formula	space group	system	functional	remark	result	measured
palmierite-type Ba3V2O8	-	-	r²SCAN	-	unit-cell edge length a 5.794 Å; unit cell dimension c 21.34 Å; volumetric mass density 5.155 g cm⁻³; average distance from each atom to its closest neighbor 1.932 Å; shortest bond length from V to its first coordination sphere 1.703 Å; largest V–ligand distance in the first coordination shell 1.720 Å	a = 5.762, c = 21.287 Å (diffraction), density = 5.14 g/cm³
Cu9Se8	Fm-3m	-	SevenNet-l3i5 (machine-learned potential)	-	volume 19.3 Å³/atom	-
Nb6C	P-31m	-	HSEsol	-	DOS near EF (about ±0.2 eV) 0.668 states/eV per atom	-
Au2BiScSe4	Amm2	-	mBEEF	-	electron band mass 0.26 m₀	-
C18H10O4	No. 2	-	r2SCAN+D3(BJ)-ATM	doubtful	mh* (harmonic average over directions) 0.935 m₀	-
H2Ca2O3	No. 164	-	rev-vdW-DF2	-	volume 12.0 Å³/atom	-
C6H9N5Pd	No. 2	pressurized to 8 GPa	LDA	doubtful	electron band mass 3.83 m₀	-
NaCaHfNbO6	F-43m	-	r²SCAN	-	volume 12.9 Å³/atom	-
Hf4TaC5	No. 87	-	LDA	doubtful: it includes the strain energy of another functional's geometry	formation energy from the elements -1.04 eV per atom	-
Au3PSe4	No. 31	-	PET-OMAD-S (machine-learned potential)	-	Voigt–Reuss–Hill shear modulus 11.48 GPa; VRH-averaged elastic modulus E 31.54 GPa; ν_VRH 0.373; polycrystalline P-wave velocity 2.607 km s⁻¹; shear sound speed (polycrystalline) 1.172 km s⁻¹; Debye temperature from elastic wave velocities 137.8 K	-
Pb3Mg2Se5	No. 166	-	r²SCAN	-	formation energy from the elements -0.94 eV per atom	-
Cu2ZnSnO4	No. 1	-	HSE06	-	formation energy from the elements -1.19 eV per atom	-
SnH3Cl	No. 36	-	r2SCAN+D3(BJ)	-	mh* (harmonic average over directions) 1.591 m₀	-
ordered Na1.5Rb0.5KBi	No. 156	-	HSE06	-	computed minimum vertical band gap 0.272 eV	-
WReS4	No. 164	-	r2SCAN+D3(BJ)	-	DOS near EF (about ±0.4 eV) 0.478 states/eV per atom	-
TlGaTe2	No. 140	-	HSEsol	-	computed E_gap 0.61 eV	band gap = 0.84 eV (thermal gap from electrical transport)
Nb3TeBr7	No. 156	constrained to the Nb3TeI7 lattice	HSE06+D3(BJ)	-	computed minimum vertical band gap 1.564 eV	-
stannite Cu2CdGeSe4	-	under biaxial strain of -2% in the (001) plane	r²SCAN	-	computed E_gap 0.17 eV	unstrained Cu2CdGeSe4 (I-42m): band gap = 1.14 eV (powder, external quantum efficiency edge)
C28H24N2O4Te4	No. 2	-	r2SCAN+rVV10	-	formation energy from the elements -0.08 eV per atom	-
Ba5Sb2OTe	P4/mmm	-	PBEsol	-	electron band mass 0.18 m₀	-
Ba2BiI	R-3m	-	SCAN+rVV10	-	electron band mass 0.37 m₀	-
TiGe	No. 65	constrained to the TiSi lattice	LDA	without LO-TO splitting	ω_max(Γ) 320 cm^-1	-
InAuSb	No. 216	-	r²SCAN	-	volumetric mass density 9.494 g cm⁻³; average distance from each atom to its closest neighbor 2.909 Å; unit-cell edge length a 6.719 Å; average of the 8 shortest interatomic distances from the Au site 2.909 Å	-
ZnS	No. 186	pressurized to 2.5 GPa	PBEsol	-	computed minimum vertical band gap 2.225 eV	ZnS (zinc blende, F-43m) at ambient pressure: band gap = 3.68 eV (direct, bulk)
WNi3	No. 194	-	LDA	-	DOS near EF (about ±0.2 eV) 0.971 states/eV per atom	-
cubic TaC	-	under biaxial strain of +0.8% in the (001) plane	PBEsol	-	computed E_gap 0.00 eV	-
BaIrO2	No. 63	under biaxial strain of +1% in the (010) plane	r2SCAN+SOC	-	volume 17.5 Å³/atom	-
Ba2CaS3	No. 164	-	WC	-	incompressibility 50 GPa	-
ordered SrCuSn0.5Ge1.5	No. 38	-	PBEsol	-	Debye temperature from elastic wave velocities 282.4 K	-
Rh	Fm-3m	-2% biaxial strain in the (110) plane	HISS	-	computed E_gap 0.00 eV	unstrained Rh (Fm-3m): band gap = 0 eV (a metal, no gap)
In3Ga5N7Sb	No. 6	-	HSE06	-	computed E_gap 0.00 eV	-
cubic LaCuO3	-	-	WC	-	volume 11.2 Å³/atom	LaCuO3 (P4/mmm): volume = 11.59 Å³/atom (diffraction)